ruthenium dinitride [Pnnm, orthorhombic], external pressure of 3 GPa | GGA-PBEsol | density of states within about 0.2 eV of the Fermi level 0.368 states/eV per atom
Mg$_{2}$HgO$_{3}$ [Pmmm, orthorhombic] | TASK | density of states within about 0.4 eV of the Fermi level 0.047 states/eV per atom
Ga3BN2P2 [P3m1] | HSE06 | elastic Debye temperature 589.1 K
CrCu$_{5}$ [Cmmm, orthorhombic] | PBEsol+DMFT (remark: not the ground state) | largest lasting moment of a d shell in the paramagnet 4.004 μB | largest instantaneous moment of a d shell 4.135 μB
Ca$_{2}$Ag$_{2}$SeTeF$_{2}$ [P4mm, tetragonal], cell parameters taken from Sr$_{2}$Ag$_{2}$SeTeF$_{2}$ | PBE0 | calculated band gap 2.11 eV
YScCu$_{2}$ [Fm$\bar{3}$m, cubic] | LDA | volume 17.6 Å³/atom
TaRu$_{2}$Si [P4/mmm, tetragonal] | GGA-PBEsol | elastic Debye temperature 419.4 K
YCuOS [R-3m] | r²SCAN | formation energy -2.28 eV/atom
MgZnO2 [P4/mmm], at 10 GPa | PET-OMat-S (machine-learned potential) | mean lattice thermal conductivity at 300 K 22.06 W/(m K) | lattice thermal conductivity across the c axis at 300 K 22.82 W/(m K) | lattice thermal conductivity along the c axis at 300 K 20.53 W/(m K) | mean lattice thermal conductivity at 300 K with a single isotope of each element 22.85 W/(m K)
ordered SiTe$_{1.5}$S$_{0.5}$ [Cm, monoclinic] | rVV10 (remark: doubtful: the cell and its end members may not have kept one structure) | energy of mixing from SiS2 and SiTe2 in the Ibam structure 25.87 meV/atom
MgZr2Sn [P4/mmm] | optB86b-vdW (remark: without LO-TO splitting) | highest zone-center phonon 265 cm-1
InGa$_{5}$Sb$_{6}$ [P3m1, trigonal] | GGA-PBEsol | bulk modulus 49 GPa
MgO2 [Pa-3], -1.5% biaxial strain in the (001) plane | r²SCAN | static dielectric constant 6.1
ordered GaTe$_{0.5}$S$_{0.5}$ [R3m, rhombohedral] | PET-MAD-S 1.6 (machine-learned potential) (remark: doubtful: it relaxed to a cell whose proportions differ from the given one's by over 8%) | volume 22.9 Å³/atom
Bi2SnO5 [Cmc21] | HSE06 | calculated smallest direct gap 3.222 eV
Hf$_{2}$PSe$_{2}$ [R$\bar{3}$m, rhombohedral] | rVV10 | formation energy -1.24 eV/atom
W$_{5}$Cr [P4/mmm, tetragonal] | HSE06 | lowest optical phonon at the zone centre (negative if imaginary) 91.75 cm⁻¹
CdAl$_{4}$P$_{4}$Se [R3m, rhombohedral] | GGA-PBEsol | bulk modulus 79 GPa
Sr3Al2As4 [C2/c], at 0.5 GPa | GGA-PBEsol | lowest optical phonon at the zone centre (negative if imaginary) 55.05 cm⁻¹
C16 Zr2Ni [I4/mcm] | MACE-MPA-0 (machine-learned potential) | volume 18.7 Å³/atom [measured: volume 18.47 Å³/atom (diffraction)]
V$_{4}$PtZn [P4/mmm, tetragonal] | BEEF-vdW (remark: without LO-TO splitting) | highest zone-center phonon 301 cm-1
ordered Hg$_{0.8}$Cd$_{0.2}$S [R3m, rhombohedral] | HSE06 | calculated band gap 0.62 eV
ordered K$_{0.5}$Na$_{0.5}$BaBr$_{3}$ [R3, rhombohedral], under biaxial strain of -1.5% in the (0001) plane | evGW@r2SCAN | calculated band gap 7.69 eV
YCoSi [P4/nmm, tetragonal] | HISS (remark: doubtful: it relaxed to a cell whose proportions differ from the given one's by over 8%) | density of states within about 0.2 eV of the Fermi level 0.239 states/eV per atom | spin polarisation near the Fermi level -5.20 % | largest spin moment on one atom 1.858 μB